With DFT (LDA), we obtain for diamond-cubic germanium (Fd-3m) (at p = 4 GPa) a calculated direct gap E_g,dir of 0.298 eV. Calculations on InB3N4 (P-43m) (biaxially strained by +1.5% in the (001) plane) with HSE06@PBE yield a calculated direct gap E_g,dir of 4.394 eV. With DFT-HSE06, we obtain for ScAlN2 (R-3m) (+1.6% biaxial strain in the (0001) plane, other dimensions held) a calculated direct gap E_g,dir of 3.922 eV. Calculations on AlBP2 (P3m1) (biaxially strained by +1% in the (11-20) plane) with DFT (LDA) yield a calculated direct gap E_g,dir of 1.151 eV. Calculations on rock-salt calcium selenide (Fm-3m) (uniaxial ε_[001] = +2.25%, ε_⊥ = 0) with DFT-HSE06 yield a calculated direct gap E_g,dir of 4.080 eV. Measurements on unstrained CaSe (NaCl structure, Fm-3m) find a smallest direct gap of 4.9 eV (2 K, at X). With GW (G0W0 from PBE), we obtain for cubic perovskite KTO (biaxially strained by -1% in the (001) plane) a calculated direct gap E_g,dir of 4.139 eV. In experiments on unstrained KTaO3 (Pm-3m), the smallest direct gap is 4.15 eV (295 K, spectroscopic ellipsometry). With GW (G0W0 from PBE), we obtain for rock-salt barium selenide (Fm-3m) (uniaxial strain ε = -1.5% along [110]) a calculated direct gap E_g,dir of 3.257 eV. In experiments on unstrained BaSe (NaCl type, Fm-3m), the smallest direct gap is 3.66 eV (single crystal, 2 K, direct gap at X point). Calculations on AlBAs2 (P-4m2) (-1% biaxial strain in the (001) plane) with HSE06@PBE yield a calculated direct gap E_g,dir of 1.401 eV. With PBE0, we obtain for wurtzite GaN (P63mc) (on the lattice of AlN) a calculated direct gap E_g,dir of 4.575 eV. Experiment gives unstrained GaN (hexagonal, P63mc) a band gap of 3.5 eV (0 K). With DFT (LDA), we obtain for B2NP (P-4m2) a calculated direct gap E_g,dir of 1.186 eV. With GLLB-SC, we obtain for cassiterite (stannic oxide) (at p = 1.5 GPa) a calculated direct gap E_g,dir of 3.123 eV. Experimentally, SnO2 (P42/mnm) at ambient pressure has a band gap of 3.5 eV (approximate). With DFT-r2SCAN, we obtain for ordered Ge0.5Si0.5C (P-4m2) a calculated direct gap E_g,dir of 2.163 eV. Calculations on ordered In0.5Ga0.5N (P-4m2) with HSE06@PBE yield a calculated direct gap E_g,dir of 1.295 eV. Experiment gives In0.5Ga0.5N (alloy, wurtzite, P63mc) a band gap of 1.75 eV (film, 295 K, optical absorption). Calculations on BAsO4 (boron arsenate) (I-4) (using the BPO4 cell parameters) with DFT (LDA) yield a calculated direct gap E_g,dir of 5.139 eV. Calculations on rock-salt strontia (Fm-3m) with GW (G0W0 from PBE) yield a calculated direct gap E_g,dir of 5.177 eV. When it is measured, the smallest direct gap is 5.79 eV (NaCl structure, 2 K, at X). With DFT-PBEsol, we obtain for ScCuS2 (P3m1) (+0.8% uniaxial strain along [0001]) a calculated direct gap E_g,dir of 1.488 eV. Experimentally, unstrained ScCuS2 (P3m1) has a smallest direct gap of 2.3 eV (optical absorption). Calculations on BeZnS2 (P-4m2) (uniaxial strain ε = -0.5% along [100]) with r2SCAN0 yield a calculated direct gap E_g,dir of 5.122 eV. With vdW-DF-cx, we obtain for layered lithium niobite a calculated direct gap E_g,dir of 1.654 eV. With B3PW91, we obtain for ordered Cd0.5Zn0.5Te (P3m1) a calculated direct gap E_g,dir of 1.849 eV. Calculations on ordered Cd0.5Zn0.5Se (P-4m2) with PBE0@PBE yield a calculated direct gap E_g,dir of 2.374 eV. Measurements on Cd0.5Zn0.5Se (alloy, F-43m) find a band gap of 2.1 eV (experimental value quoted from Adachi's 2009 compilation). With GW (G0W0 from PBE), we obtain for zinc-blende BeSe (F-43m) (+1.5% uniaxial strain along [111]) a calculated direct gap E_g,dir of 5.632 eV. Experimentally, unstrained BeSe (zincblende, F-43m) has a smallest direct gap of 5.5 eV (direct gap at zone centre). Calculations on rock-salt sodium bromide with GW (G0W0 from PBE) yield a calculated direct gap E_g,dir of 6.760 eV. Experimentally, it has a band gap of 7.7 eV (single crystal). With DFT-PBEsol, we obtain for YPdBi (yttrium palladium bismuthide) (F-43m) (using the YNiBi cell parameters) (remark: doubtful) a calculated direct gap E_g,dir of 0.803 eV. When unstrained YPdBi (F-43m) is measured, the band gap is 0.1 eV (4.6 K, scanning tunnelling spectroscopy). With DFT-HSE06, we obtain for ScAl2N3 (I-4m2) (uniaxial strain ε = -1.5% along [110]) a calculated direct gap E_g,dir of 3.641 eV. Calculations on dolomite CaMgC2O6 (R-3) with PBE0@PBE yield a calculated direct gap E_g,dir of 8.533 eV. Calculations on zinc-blende gallium(III) phosphide (F-43m) (biaxially strained by -1.6% in the (001) plane) with DFT-PBEsol yield a calculated direct gap E_g,dir of 1.882 eV. In the lab, unstrained GaP (zincblende, F-43m) shows a smallest direct gap of 2.78 eV (300 K, at zone centre). With HSE06@PBE, we obtain for ZnTe (F-43m) (at 1.5 GPa) a calculated direct gap E_g,dir of 2.358 eV. Measurements on ZnTe (F-43m) at ambient pressure find a band gap of 2.28 eV (298 K). With PBE+D3(BJ), we obtain for zinc-blende aluminum arsenide (F-43m) (biaxially strained by -0.75% in the (001) plane) a calculated direct gap E_g,dir of 2.060 eV. Experiment gives unstrained AlAs (zincblende, F-43m) a smallest direct gap of 3.14 eV (300 K, transmission). Calculations on BaGaGeH (P3m1) (using the SrGaGeH cell parameters) with DFT (LDA) yield a calculated direct gap E_g,dir of 0.486 eV. Calculations on Al2BAs3 (P3m1) with PBEsol+D3(BJ) yield a calculated direct gap E_g,dir of 0.463 eV. With HSE06@PBE, we obtain for 2H-silver aluminum oxide a calculated direct gap E_g,dir of 4.239 eV. With DFT-HSE06, we obtain for cubic perovskite potassium calcium fluoride a calculated direct gap E_g,dir of 8.553 eV. In the lab, KCaF3 (Pnma) shows a band gap of 10.86 eV.